DFT results

BaCaZr2O6 in I-42m by GGA-PBEsol → energy of formation -3.34 eV/atom
GeSn$_{2}$ZnO$_{4}$ in #129 by rVV10 → energy of formation -1.30 eV/atom
zirconium aluminum carbide (ZrAlC$_{2}$) in #123 by GGA-PBEsol → energy of formation -0.02 eV/atom
calcium gold germanide (CaAuGe) in #189 by GGA-PBEsol → energy of formation -0.63 eV/atom
WNbS2Te2 in P-6m2 by r²SCAN (remark: doubtful: it includes the strain energy of another functional's geometry) → energy of formation -0.61 eV/atom
ZrNiGe$_{2}$Si$_{2}$ in #5 by r²SCAN+rVV10 → energy of formation -0.04 eV/atom
yttrium silver chromium oxide (YAgCr$_{3}$O$_{8}$) in #156 by PBE+U → energy of formation -2.10 eV/atom
intermetallic Co$_{3}$Ag in #187 by PET-OMat-S (machine-learned potential) → energy of formation 0.25 eV/atom
ordered HgS$_{0.5}$Se$_{0.5}$ in #9 by GGA-PBEsol → energy of formation -0.18 eV/atom
niobium vanadium oxide (NbV$_{3}$O$_{8}$) in #12 by LDA (remark: doubtful: it includes the strain energy of another functional's geometry) → energy of formation -2.75 eV/atom
Sc2YAlO6 in P-6m2 by GGA-PBEsol → energy of formation -3.29 eV/atom
intermetallic CoIrNiAl in #47 by GGA-PBE (remark: doubtful: it includes the strain energy of another functional's geometry) → energy of formation -0.31 eV/atom
Ba3Hg3As2P in P-6 by PBEsol+D3(BJ) (remark: doubtful: it includes the strain energy of another functional's geometry) → energy of formation -0.67 eV/atom
TiSiC$_{2}$ in #115 by rVV10 (remark: doubtful: it includes the strain energy of another functional's geometry) → energy of formation -0.08 eV/atom
intermetallic TiAl in #166 by r²SCAN → energy of formation -0.20 eV/atom; vs lab value: TiAl (L10 (γ), P4/mmm): formation enthalpy = -75.3 kJ/mol (298 K)
intermetallic Fe$_{3}$CoPtNi in #99 by GGA-PBE (remark: doubtful: it includes the strain energy of another functional's geometry) → energy of formation -0.07 eV/atom
lanthanum ruthenium silicide (LaRu$_{3}$Si$_{2}$) in #191 by GGA-PBEsol → energy of formation -0.63 eV/atom
MgZnO2 in R-3m by MACE-MPA-0 (machine-learned potential) → energy of formation -2.13 eV/atom
tungsten hafnium sulfide (WHfS$_{4}$) in #187 by MS2 (remark: doubtful: it includes the strain energy of another functional's geometry) → energy of formation -1.05 eV/atom
vanadium molybdenum nitride (VMo$_{2}$N$_{3}$) in #187 by GGA-PBE (remark: doubtful: it includes the strain energy of another functional's geometry) → energy of formation -0.62 eV/atom
Ca3NF3 in Pm-3m by PET-MAD-S 1.6 (machine-learned potential) → energy of formation -3.13 eV/atom
ordered CdS$_{0.5}$Te$_{0.5}$ in #123 by LAK (remark: doubtful: it includes the strain energy of another functional's geometry) → energy of formation -0.45 eV/atom
cubic BP by PET-OMat-S (machine-learned potential) → energy of formation -0.42 eV/atom; vs lab value: formation enthalpy = -115 kJ/mol (give or take 0.024, from β-rhombohedral boron and white phosphorus, at 298 K, by fluorine combustion calorimetry)
TaTiS$_{2}$Se$_{2}$ in #156 by PBE+D3(BJ) → energy of formation -1.06 eV/atom
Re2FeCo20B6 in Fm-3m by GGA-PBE → energy of formation -0.20 eV/atom
ordered GaTe$_{0.25}$Se$_{0.25}$S$_{0.5}$ in #156 by PBE+D3 → energy of formation -0.55 eV/atom
TaZrCN in #160 by SevenNet-l3i5 (machine-learned potential) → energy of formation -1.11 eV/atom
scandium germanide (ScGe) in #63 by r²SCAN (remark: doubtful: it includes the strain energy of another functional's geometry) → energy of formation -0.91 eV/atom
intermetallic Ir$_{2}$NiCu in #139 by MACE-MPA-0 (machine-learned potential) → energy of formation 0.15 eV/atom
Co7AuIn4 in P2/m by r²SCAN+rVV10 (remark: doubtful: it includes the strain energy of another functional's geometry) → energy of formation 0.19 eV/atom
ZrSi$_{5}$N$_{8}$ in #82 by GGA-PBE → energy of formation -0.95 eV/atom
In2Ga2As3P in P3m1 by PET-OMat-S (machine-learned potential) → energy of formation -0.26 eV/atom